Computed values

triclinic Br1 Cd2 Cl3 O4 Pb4 [P1] (-0.75% isotropic strain within the (010) plane) was studied in DSH, where its computed band gap equals 4.1 eV. monoclinic In1 Ru1 Se4 [P2₁/c] was studied in r²SCAN, where its computed band gap equals 0.0 eV. tetragonal O1 S2 Sc2 [P4/nmm] was studied in HSE06+D3(BJ) (remark: doubtful), where its computed band gap equals 0.4 eV. Experiment gives Ca2 O7 Sb2 (Imma) a band gap of 4.02 eV. monoclinic Ca2 O7 Sb2 [P2₁] was studied in HLE17, where its computed band gap equals 0.7 eV. Within HISS+SOC, triclinic Al1 Mo8 Ni1 W2 [P1̄] is found to have a computed band gap of 0.0 eV. tetragonal Ca1 Ni8 Sn4 Sr1 [I422] was studied in PBEsol+DMFT, where its computed band gap equals 0.0 eV. When Hg1 I1 (I4/mmm) is measured, the band gap is 2.37 eV (at 300 K, by optical absorption, on a single crystal). Within r²SCAN+D4, cubic Hg1 I1 [Pm3̄m] (under 0.5 GPa pressure) is found to have a computed band gap of 0.0 eV. Within B3PW91, tetragonal Cu2 Se4 Sn1 Sr1 [I4̄2m] (remark: doubtful: it relaxed to a cell whose proportions differ from the given one's by over 8%) is found to have a computed band gap of 1.7 eV. trigonal ordered Sn₀.₁₂₅Ge₀.₈₁₂₅Si₀.₀₆₂₅ [P3m1] was studied in r²SCAN-L, where its computed band gap equals 0.0 eV. Within HSE, tetragonal Al5 Co4 W1 [P4/mmm] is found to have a computed band gap of 0.0 eV. Experiment gives MnB (Pnma) a band gap of 0 eV (a metal, no gap). Within DFT-LDA, FeB-type MnB is found to have a computed band gap of 0.0 eV. trigonal Hf2 S2 Se4 V1 [P3̄m1] (+1.6% [0001] uniaxial strain, lateral dimensions fixed) was studied in GGA-PBEsol, where its computed band gap equals 0.0 eV.